Simulation summary

Crystal & Space group & Case & Method & Remark & Result & experiment \\
\hline
AlBP2 & P-4m2 & at 12 GPa & DFT-r2SCAN & - & change in volume -8.305 % & - \\
Cs$_{3}$ZnF$_{6}$ & No. 2 & - & DFT-HSE06 & doubtful: this method may have relaxed the cell to another structure than the given one & density of states within about 0.2 eV of the Fermi level 0.555 states/eV per atom & - \\
BaSe$_{2}$S & No. 113 & -2% strain applied along the [100] axis & HISS & - & lowest optical phonon at the zone centre (negative if imaginary) 64.86 cm⁻¹ & - \\
MnP-type NiSi & Pnma & +1% uniaxial strain along [100] & DFT-PBEsol & - & volume 12 Å³ per atom & unstrained NiSi (Pnma): volume 12.15 Å³/atom (diffraction) \\
rhombohedral Al4C3 & R-3m & +3% uniaxial strain along [11-20] & DFT-HSE06 & - & calculated band gap 1.7 eV & unstrained Al4C3 (R-3m): band gap 2.3 eV (single crystal, optical absorption) \\
MgCdZn$_{2}$O$_{4}$ & No. 119 & biaxial ε$_{∥}$ = +3%, (001) plane & DFT-PBEsol & - & calculated band gap 0.3 eV & - \\
Ba$_{2}$Cd$_{2}$Au$_{4}$ZnAg & No. 21 & - & DFT-r2SCAN & - & volume 25 Å³ per atom & - \\
YScHf & No. 107 & - & DFT-r2SCAN & - & formation energy 0.1 eV per atom & - \\
K$_{3}$ScNb$_{2}$O$_{8}$ & No. 164 & at the lattice parameters of K$_{3}$LuNb$_{2}$O$_{8}$ & r2SCAN+D3(BJ)-ATM & without LO-TO splitting & highest zone-center phonon 892 cm⁻¹ & - \\
MgLa$_{2}$Y & No. 119 & - & DFT-HSE06 & - & mean Fermi velocity 2.855 10⁵ m/s & - \\
B2 CoGa & No. 221 & - & DFT-PBEsol & - & formation energy -0.3 eV per atom & formation enthalpy -71 kJ/mol (B2) \\
Ga4B2As5Sb & P3m1 & - & DFT-r2SCAN & - & lowest optical phonon at the zone centre (negative if imaginary) 42.93 cm⁻¹ & - \\
ZrTa$_{2}$C & No. 194 & - & DFT-HSE06 & - & formation energy -0.4 eV per atom & - \\
AgCuPS$_{4}$ & No. 82 & biaxial ε$_{∥}$ = -3%, (001) plane & DFT-r2SCAN & - & lowest optical phonon at the zone centre (negative if imaginary) 50.00 cm⁻¹ & - \\
silver aluminium selenide (AgAlSe$_{2}$) & No. 156 & biaxial ε$_{∥}$ = -0.5%, (0001) plane & DFT (LDA) & - & calculated band gap 0.9 eV & unstrained AgAlSe2 (I-42d): band gap 2.55 eV \\
NaLa$_{2}$TaS$_{6}$ & No. 14 & - & MACE-MPA-0+D3(BJ) (machine-learned potential) & - & formation energy -1.8 eV per atom & - \\
Na$_{2}$LiTlI$_{4}$ & No. 65 & - & PET-MAD-S 1.6+D3(BJ) (machine-learned potential) & doubtful: the cell and its end members may not have kept one structure & energy of mixing from Na3TlI4 and Li3TlI4 in the Cmmm structure -13.55 meV/atom & - \\
Ru$_{2}$PtNi & No. 25 & - & MACE-MPA-0 (machine-learned potential) & - & shear modulus (Hill average) 128.3 GPa; Young's modulus (Hill average) 330.2 GPa; Poisson's ratio (Hill average) 0.286; longitudinal speed of sound in a polycrystal 5.572 km/s; transverse speed of sound in a polycrystal 3.049 km/s; elastic Debye temperature 422.9 K & - \\
AlZrZn$_{2}$ & No. 38 & - & DFT-HSE06 & doubtful: it includes the strain energy of another functional's geometry & formation energy -0.2 eV per atom & - \\
CdZnIn$_{4}$O$_{8}$ & No. 160 & biaxial ε$_{∥}$ = +1.6%, (0001) plane & DFT-PBEsol & - & energy relative to the unstrained cell 5.050 meV/atom; mean in-plane stress, positive in tension 3.779 GPa & - \\
RuRh$_{4}$Ti$_{5}$ & No. 123 & - & PET-OMat-S (machine-learned potential) & without LO-TO splitting & highest zone-center phonon 296 cm⁻¹ & - \\
Mo$_{4}$S$_{3}$SeTe$_{4}$ & No. 156 & - & r2SCAN-L & doubtful: it includes the strain energy of another functional's geometry & formation energy -0.5 eV per atom & - \\
SrLuAgSe3 & Cmcm & - & B1WC & - & calculated band gap 2.3 eV & - \\
Co$_{2}$CdGe$_{2}$ & No. 12 & - & DFT-HSE06 & - & calculated band gap 0.0 eV & - \\